an ordered Ga₀.₁₂₅Al₀.₈₇₅P(1 1 0) slab [F4̄3m, #216] was studied in r²SCAN+rVV10, where its semi-local DFT electron affinity (EA) equals 4.06 eV and its semilocal IP equals 5.92 eV. Within r²SCAN+rVV10, an alpha-bismuth(III) oxide(0 1 0) slab is found to have a semi-local DFT electron affinity (EA) of 2.45 eV and a semilocal IP of 5.16 eV. a berlinite-type boron phosphate(112̄4) slab was studied in r²SCAN+rVV10 (remark: about 0.4 eV more on a face of like energy), where its semi-local DFT electron affinity (EA) equals 2.57 eV and its semilocal IP equals 10.67 eV. Within r²SCAN+rVV10, the (100) surface of Ag2CdGeTe2Se2 [C2] is found to have a semi-local DFT electron affinity (EA) of 4.63 eV and a semilocal IP of 4.96 eV. a calcium scandate(0 0 1) slab [Pnma, #62] was studied in r2SCAN, where its semi-local DFT electron affinity (EA) equals 2.09 eV and its semilocal IP equals 6.12 eV. Within r²SCAN+rVV10, the (10-12) surface of TbCrTeO6 [P-31c] (remark: about 0.9 eV less on a face of like energy; 4f levels left out) is found to have a semi-local DFT electron affinity (EA) of 3.58 eV and a semilocal IP of 6.32 eV. a Ba₂GeP₂(1 1 1̄) slab [P2₁/c, #14] was studied in r²SCAN+rVV10 (remark: about 0.4 eV more on a face of like energy), where its semi-local DFT electron affinity (EA) equals 2.32 eV and its semilocal IP equals 2.99 eV. In experiments on the (100) surface of SnSe (Pnma), the electron affinity is 4.03 eV (orthorhombic (GeS-type, Pnma), (100) face, photoemission plus optical absorption) and the ionisation energy is 4.92 eV (orthorhombic (GeS-type, Pnma), (100) face, XPS secondary cut-off). a tin monoselenide(1 0 0) slab [Pnma, #62] was studied in r²SCAN+rVV10, where its semi-local DFT electron affinity (EA) equals 3.71 eV and its semilocal IP equals 4.33 eV. a K₂HfO₃(112̄0) slab [P6₃/mcm, #193] was studied in r²SCAN+rVV10, where its semi-local DFT electron affinity (EA) equals -0.96 eV and its semilocal IP equals 3.94 eV. Within r2SCAN, an yttrium oxyorthogermanate(1 0 0) slab [C2/c, #15] (remark: about 0.7 eV more on a face of like energy) is found to have a semi-local DFT electron affinity (EA) of 1.66 eV and a semilocal IP of 6.36 eV. Within r²SCAN+rVV10, a BaPbSi₂O₆(0 1 0) slab [Cmcm, #63] is found to have a semi-local DFT electron affinity (EA) of 0.34 eV and a semilocal IP of 4.75 eV. Within r²SCAN+rVV10, a BaSrZnP₂(1 3 0) slab [Cmc2₁, #36] is found to have a semi-local DFT electron affinity (EA) of 1.85 eV and a semilocal IP of 2.75 eV. a Ba₂W₂N₅(0 0 1) slab [C2/m, #12] was studied in r²SCAN+rVV10, where its semi-local DFT electron affinity (EA) equals 1.35 eV and its semilocal IP equals 1.52 eV. In experiments on HfO2 (phase not stated), the electron affinity is 2.5 eV. an orthorhombic-I hafnia(1 2 1) slab was studied in r2SCAN, where its semi-local DFT electron affinity (EA) equals 2.72 eV and its semilocal IP equals 7.54 eV. Within r²SCAN+rVV10, the (010) surface of SrCa(CO3)2 [Pmc21] (remark: a learned potential puts a cut that couldn't be used 0.13 J/m² lower) is found to have a semi-local DFT electron affinity (EA) of 0.95 eV and a semilocal IP of 6.40 eV. a scheelite-type strontium molybdate(0 0 1) slab was studied in r²SCAN+rVV10, where its semi-local DFT electron affinity (EA) equals 3.34 eV and its semilocal IP equals 7.48 eV. a ZnZrNb₂O₈(1 0 1) slab [P2, #3] was studied in r²SCAN+rVV10 (remark: a learned potential puts a cut that couldn't be used 0.21 J/m² lower), where its semi-local DFT electron affinity (EA) equals 3.97 eV and its semilocal IP equals 7.72 eV. an ordered AgGa₀.₅Al₀.₅O₂(101̄0) slab [P3̄m1, #164] was studied in r²SCAN+rVV10, where its semi-local DFT electron affinity (EA) equals 4.37 eV and its semilocal IP equals 5.87 eV. Within r²SCAN+rVV10, a hafnium trisulfide(0 0 1) slab [P2₁/m, #11] is found to have a semi-local DFT electron affinity (EA) of 4.77 eV and a semilocal IP of 6.11 eV. a Ga₂TeS₂(1 1 0) slab [I4₁md, #109] was studied in r²SCAN+rVV10, where its semi-local DFT electron affinity (EA) equals 3.37 eV and its semilocal IP equals 5.76 eV. an AgMg₂GaTe₄(1 1 0) slab [I4̄2m, #121] was studied in r²SCAN+rVV10, where its semi-local DFT electron affinity (EA) equals 3.79 eV and its semilocal IP equals 5.66 eV. Within r²SCAN+rVV10, a CuIn₃Sb₂Te₂(0 0 1) slab [P4̄m2, #115] is found to have a semi-local DFT electron affinity (EA) of 4.57 eV and a semilocal IP of 4.85 eV. Within r²SCAN+rVV10, the (010) surface of Ag2HgGeS4 [Pc] is found to have a semi-local DFT electron affinity (EA) of 5.10 eV and a semilocal IP of 5.95 eV. Within r2SCAN, a (1 0 0) slab of wakefieldite (yttrium orthovanadate) is found to have a semi-local DFT electron affinity (EA) of 4.60 eV and a semilocal IP of 7.94 eV. Within r²SCAN+rVV10, a HgC₄N₂H₁₄Cl₄(0 0 1) slab [P2₁/c, #14] is found to have a semi-local DFT electron affinity (EA) of 4.06 eV and a semilocal IP of 6.69 eV. Within r²SCAN+rVV10, the (010) surface of Na2W2O7 [Cmc21] is found to have a semi-local DFT electron affinity (EA) of 4.17 eV and a semilocal IP of 6.79 eV. a SmInO₃(1 2 1) slab [Pnma, #62] was studied in r2SCAN (remark: 4f levels left out), where its semi-local DFT electron affinity (EA) equals 3.30 eV and its semilocal IP equals 6.73 eV. a RbNdS₂(101̄4) slab [R3̄m, #166] was studied in r²SCAN+rVV10 (remark: 4f levels left out), where its semi-local DFT electron affinity (EA) equals 2.44 eV and its semilocal IP equals 4.97 eV. A (3 1 0) slab of Bi₂(SeO₃)₂(SeO₄) [C2/c, #15] was studied in r²SCAN+rVV10 (remark: about 0.6 eV more on a face of like energy), where its semi-local DFT electron affinity (EA) equals 2.69 eV and its semilocal IP equals 6.71 eV. Within r²SCAN+rVV10, the (001) surface of Ca2AlNbO6 [P21/c] (remark: from the mean of two faces 1.8 eV apart; about 2.0 eV more on a face of like energy) is found to have a semi-local DFT electron affinity (EA) of 1.75 eV and a semilocal IP of 5.79 eV. a KLaZrO₄(0 0 1) slab [P4/nmm, #129] was studied in r²SCAN+rVV10, where its semi-local DFT electron affinity (EA) equals 0.40 eV and its semilocal IP equals 4.27 eV. Within r²SCAN+U+rVV10, a double perovskite Lu₂NiMnO₆(1 1 1) slab is found to have a semi-local DFT electron affinity (EA) of 4.60 eV and a semilocal IP of 6.77 eV.